Computed values

- Mg3ZnS4 [P-43m]: DFT (r2SCAN) cell volume per atom 22 Å³/atom
- Sc3Ge4 [No. 63]: DFT (PBEsol) cell volume per atom 18 Å³/atom
- In2SiO5 [No. 62]: MACE-MPA-0 (machine-learned potential) cell volume per atom 14 Å³/atom
- tellurium (Te) [No. 58]: r2SCAN+D3(BJ) cell volume per atom 40 Å³/atom [lab value: Te (P3121): volume = 33.94 Å³/atom (diffraction)]
- B1 cadmium monoxide, +2% biaxial strain parallel to (001): PET-OMat-S (machine-learned potential) cell volume per atom 14 Å³/atom [lab value: unstrained CdO (Fm-3m): volume = 12.94 Å³/atom (diffraction)]
- hexagonal zirconium(II) oxide [No. 189]: TPSS cell volume per atom 13 Å³/atom [lab value: ZrO (Fm-3m): volume = 12.33 Å³/atom (diffraction)]
- VTaGe [No. 139]: DFT (r2SCAN) cell volume per atom 16 Å³/atom
- GeSi8C [No. 160]: PET-MAD-S 1.6 (machine-learned potential) cell volume per atom 18 Å³/atom
- MgVBr6 [No. 148]: DFT (r2SCAN) cell volume per atom 26 Å³/atom
- Li2ZnSiO4 [C2/m]: GAM cell volume per atom 9 Å³/atom
- CdTeMoO6 [No. 113], uniaxial strain ∥ [110]: +1%: r2SCAN+rVV10 cell volume per atom 14 Å³/atom [lab value: unstrained CdTeMoO6 (P-421m): volume = 14.05 Å³/atom (diffraction)]
- Ta5VPd2 [No. 115]: MACE-MPA-0 (machine-learned potential) cell volume per atom 17 Å³/atom
- BaAg2Ga3 [No. 191]: PET-OMAD-S (machine-learned potential) cell volume per atom 21 Å³/atom
- IrCuO4 [Cmmm]: HISS (remark: doubtful) cell volume per atom 10 Å³/atom
- Cd2Hg4S3Se3 [No. 156]: DFT (PBEsol) cell volume per atom 27 Å³/atom
- NaAgI6 [No. 2]: B1WC cell volume per atom 42 Å³/atom
- palladium (Pd) [No. 229]: PET-OMat-S (machine-learned potential) cell volume per atom 15 Å³/atom [lab value: Pd (Fm-3m): volume = 14.71 Å³/atom (diffraction)]
- PaAsTe [No. 129]: DFT (LDA) cell volume per atom 24 Å³/atom
- In2Se [Fmm2], at 3 GPa: DFT (PBEsol) cell volume per atom 24 Å³/atom
- strontium hexafluorogermanate (SrGeF6) [No. 225]: r2SCAN-L cell volume per atom 19 Å³/atom
- lutetium sesquisulfide (Lu2S3) [No. 62]: PET-OMat-S (machine-learned potential) cell volume per atom 20 Å³/atom
- Bi3Se3O [No. 176]: SevenNet-0 (machine-learned potential) cell volume per atom 29 Å³/atom
- InGa6N4As3 [No. 160]: DFT (PBEsol) cell volume per atom 16 Å³/atom
- Y3Cu3AlIn2 [Amm2], Amm2 order with 67% unlike pairs: DFT (r2SCAN) cell volume per atom 20 Å³/atom